As measured, undoped GeO2 (rutile, P42/mnm) has a band gap of 4.6 eV. According to HSE06@PBE, a neutral germanium vacancy in alpha-cristobalite germanium(IV) oxide (cell size N_atoms = 24) (remark: doubtful) has a theoretical widest gap near the Fermi level of 2.742 eV.
At the DFT-HSE06 level, C substituting for N (site 6 of 8) in InGa6AlN8 (space group Pm) (12.5% C) (remark: doubtful) shows a theoretical widest gap near the Fermi level of 1.185 eV, a net spin moment of the cell of 0.167 μB and a largest spin moment on one atom of 0.046 μB.
When undoped CdS (wurtzite, zincblende) is measured, the band gap is 2.42 eV (300 K, direct). According to rev-vdW-DF2, an iodine atom occupying a sulfur lattice site (site 2 of 4) in cadmium monosulfide (CdS) (space group P63mc, #186) (1/24 substitution) has a theoretical widest gap near the Fermi level of 0.678 eV and a theoretical gap between filled and empty levels of 0.000 eV.
In experiments on undoped GaN (P63mc), the band gap is 3.34 eV. At the TASK level, a zinc atom occupying a gallium lattice site in gallium mononitride (GaN) (25% Zn doping) (remark: doubtful: the moment doesn't fit the electron count, so bands are partly filled on this k-mesh) shows a theoretical widest gap near the Fermi level of 1.618 eV and a theoretical gap between filled and empty levels of 0.000 eV.
According to DFT-PBE, Ge5Si7 (space group Cm, #8) has a theoretical widest gap near the Fermi level of 0.584 eV and a theoretical gap between filled and empty levels of 0.584 eV.
At the WC level, PbGe3O8 (space group Immm, #71) shows a theoretical widest gap near the Fermi level of 0.402 eV and a theoretical gap between filled and empty levels of 0.402 eV.
According to vdW-DF-cx, a neutral selenium-on-sulfur antisite in Zn4SeS3 (space group P-43m, #215) (cell size N_atoms = 32) has a theoretical widest gap near the Fermi level of 1.755 eV and a theoretical gap between filled and empty levels of 1.755 eV.
In the lab, undoped CdBr2 (R-3m) shows a band gap of 4.47 eV. At the DFT-HSE06 level, a neutral native bromine interstitial in CdCl2-type cadmium dibromide (space group R-3m, #166) (cell size N_atoms = 36) (remark: doubtful) shows a theoretical widest gap near the Fermi level of 1.587 eV.
According to B3LYP, a neutral Ti-on-Hf antisite in Hf2ZrTiO8 (space group Cmmm) (24-atom cell) has a theoretical widest gap near the Fermi level of 4.233 eV and a theoretical gap between filled and empty levels of 4.233 eV.
According to SCAN, Zn3CaO4 (space group Amm2, #38) has a theoretical widest gap near the Fermi level of 1.574 eV and a theoretical gap between filled and empty levels of 1.574 eV.
In experiments on ZnMgO2 (alloy, P63mc), the band gap is 4.5 eV (film). According to PBE0@PBE, ZnMgO2 (space group P-4m2, #115) has a theoretical widest gap near the Fermi level of 4.423 eV and a theoretical gap between filled and empty levels of 4.423 eV.
According to DFT-HSE06, Al6P5As (space group P-4m2, #115) has a theoretical widest gap near the Fermi level of 2.121 eV and a theoretical gap between filled and empty levels of 2.121 eV.
According to DFT-PBEsol, a niobium atom occupying a molybdenum lattice site in MoWO6 (space group P4mm, #99) (1/4 substitution) has a theoretical widest gap near the Fermi level of 0.511 eV and a theoretical gap between filled and empty levels of 0.000 eV.
In the lab, undoped Si3N4 (P31c) shows an optical gap of 5.6 eV (powder, diffuse reflectance edge). At the DFT-HSE06 level, a neutral nitrogen vacancy (site 4 of 4) in α-trisilicon tetranitride (cell size N_atoms = 28) shows a theoretical widest gap near the Fermi level of 3.585 eV, a theoretical gap between filled and empty levels of 0.000 eV, a net spin moment of the cell of 1 μB and a largest spin moment on one atom of 0.116 μB.
At the DFT-HSE06 level, delafossite copper indium oxide shows a theoretical widest gap near the Fermi level of 1.530 eV and a theoretical gap between filled and empty levels of 1.530 eV.
At the HSE06@PBE level, Ga2InP2As (space group Cm) shows a theoretical widest gap near the Fermi level of 1.488 eV and a theoretical gap between filled and empty levels of 1.488 eV.
According to rev-vdW-DF2, a silicon atom occupying a gallium lattice site in GaCuI4 (space group C2/m, #12) (25% Si doping) has a theoretical widest gap near the Fermi level of 1.182 eV and a theoretical gap between filled and empty levels of 0.000 eV.
According to AM05, a neutral scandium vacancy (site 2 of 2) in Al2Sc3N5 (space group R-3m, #166) (cell size N_atoms = 40) has a theoretical widest gap near the Fermi level of 0.720 eV and a theoretical gap between filled and empty levels of 0.000 eV.
Experimentally, unstrained PbFCl (P4/nmm) has an optical gap of 4.59 eV (single crystal, transmission edge). At the DFT (LDA) level, matlockite (PbFCl) (space group P4/nmm) (under -1.5% of biaxial strain in the (001) plane) (remark: doubtful: it relaxed to a cell whose proportions differ from the given one's by over 8%) shows a theoretical widest gap near the Fermi level of 3.077 eV and a theoretical gap between filled and empty levels of 3.077 eV.
Measurements on CrNaSe2 (R-3m) find an ordered moment of 2.3 μB (for Cr, neutron diffraction). At the PBE0 level, CrNaSe2 (space group R-3m, #166) shows a theoretical widest gap near the Fermi level of 2.177 eV, a theoretical gap between filled and empty levels of 2.177 eV and a largest spin moment on one atom of 3.137 μB.
In experiments on undoped ZnS (zincblende, F-43m), the band gap is 3.8 eV (direct). At the DFT-r2SCAN level, a phosphorus atom occupying a sulfur lattice site in zinc-blende ZnS (space group F-43m, #216) (25% P doping) shows a theoretical widest gap near the Fermi level of 2.465 eV and a theoretical gap between filled and empty levels of 0.000 eV.
Measurements on undoped AlF3 (R-3c) find a band gap of 11.0 eV (approximate value). At the HSE06@PBE level, a tin atom occupying an aluminum lattice site (site 1 of 2) in beta-aluminium trifluoride (1/6 substitution) (remark: doubtful) shows a theoretical widest gap near the Fermi level of 4.347 eV.
According to B3LYP, HfWO5 (space group Pmm2) has a theoretical widest gap near the Fermi level of 1.339 eV and a theoretical gap between filled and empty levels of 1.339 eV.
According to DFT-r2SCAN, P substituting for Te (site 1 of 4) in Cd5STe4 (space group Cm) (1 in 12) has a theoretical widest gap near the Fermi level of 0.776 eV and a theoretical gap between filled and empty levels of 0.000 eV.